A (101)-oriented surface of TlThN (space group P4/nmm) was studied in r2SCAN meta-GGA, where its surface energy equals 0.83 J/m².
Within r2SCAN meta-GGA, Hf4SiC2 (space group Cmcm) is found to have a density of 11.79 g/cm³, an energy above competing phases of 66 meV/atom, a cohesive energy of 7.37 eV/atom and a states at Fermi level of 0.33 per eV per atom.
CaLu₂O₄ (space group Pnma) was studied in HSE06 hybrid DFT, where its computed least direct gap equals 5.32 eV.
A (210)-oriented surface of ordered Mg₀.₈Hg₀.₂S (space group I-4) was studied in band alignment in G0W0 (on r2SCAN's bands), where its ionisation energy by G0W0 at the most stable face equals 7.83 eV and its electron affinity by G0W0 equals 3.63 eV.
Within r2SCAN+rVV10, a (301)-oriented surface of CuSbS (space group Pnma) is found to have a work function of 4.79 eV.
Interstitial Si in ZnZr8N4 (space group I4/m) was studied in r2SCAN meta-GGA, where its binding energy of one added Si atom equals -0.14 eV, its volume that one added Si atom takes up equals 18.6 Å³ and its change of the cell's net moment with one Si atom added equals 0.00 μB.
vanadium monosulfide (space group P6₃/mmc) was studied in r2SCAN meta-GGA, where its bulk modulus equals 97 GPa.
Within r2SCAN meta-GGA, TaV₂C (space group Cmcm) is found to have a formation energy of -0.44 eV per atom.
Within BEEF-vdW, on RPBE's structures, the (-111) surface of Ni7PtSi8 (space group P-1) is found to have an adsorption energy of H by BEEF-vdW of -0.43 eV, an adsorption energy of S by BEEF-vdW of -1.53 eV and an adsorption energy of H less that of S by BEEF-vdW of 1.10 eV.
The (100) surface of AgCuIn2Te2Se2 (space group C2) was studied in r2SCAN+rVV10 (remark: perhaps lowered by a distortion), where its surface energy equals 0.70 J/m².
TiSiO4 (space group F-43m) was studied in r2SCAN meta-GGA, where its electronic permittivity by r2SCAN equals 2.45.
Within r2SCAN meta-GGA, MnP-type nickel monosilicide is found to have a lowest optical vibration at Γ of 159 cm⁻¹ and a highest vibration at Γ, without the longitudinal shift of 414 cm⁻¹. Measurements on NiSi (Pnma) find a highest zone-centre phonon of 398 cm⁻¹ (film, Raman scattering at room temperature).
Within r2SCAN meta-GGA, HfZrSb (space group I4/mmm) is found to have a net magnetic moment of 0.00 μB per atom.
Zr₅Ga₃ (space group P6₃/mcm) was studied in r2SCAN meta-GGA, where its largest atomic moment equals 0.24 μB, its magnetisation equals 0.09 T, its size of the spin polarisation at Fermi level equals 13 % and its lead of parallel spins over the best other order equals 5 meV per magnetic atom.
thallium metavanadate (space group Pbcm) was studied in an optimally tuned hybrid (PBE-based), where its tuned share of exact exchange at short range equals 54.3 % and its spread of the Wannier function that it's tuned on equals 2.34 Å².
Mg₂NbN₃ (space group C2/c) was studied in HSE06 hybrid DFT, where its computed least direct gap equals 3.01 eV and its computed band gap with spin-orbit coupling equals 2.30 eV.
Within r2SCAN+rVV10, a B interstitial in luzonite-type In₀.₇₅Ga₀.₂₅As (space group P-43m) (remark: with the framework broken) is found to have a binding energy of one added B atom of -3.70 eV.
tetranickel nitride (space group Pm-3m) was studied in r2SCAN meta-GGA, where its density equals 8.16 g/cm³, its energy above competing phases equals 90 meV/atom and its states at Fermi level equals 0.89 per eV per atom.
A (001)-oriented surface of BiTe₂ (space group C2/m) was studied in r2SCAN+rVV10, where its surface energy equals 0.22 J/m².
Within r2SCAN+U, CrSiF6 (space group P-1) is found to have a computed least direct gap of 2.08 eV.
Zn₁₅RhO₁₆ (space group Cm) was studied in HSE06 hybrid DFT, where its computed band gap equals 1.90 eV.
Zr3AlO (space group Cmcm) was studied in r2SCAN meta-GGA, where its shear modulus equals 82 GPa and its Young's modulus equals 207 GPa.
A (0001)-oriented surface of Y₂Ti₂Co₁₅ (space group R-3m) (slab: large) was studied in r2SCAN meta-GGA, where its adsorption energy of F by r2SCAN equals -2.198 eV.
Within r2SCAN, against HSE06's band edges, interstitial Ge in bixbyite In2O3 (space group Ia-3) is found to have a defect's deepest level, from the nearer band edge of 0.95 eV.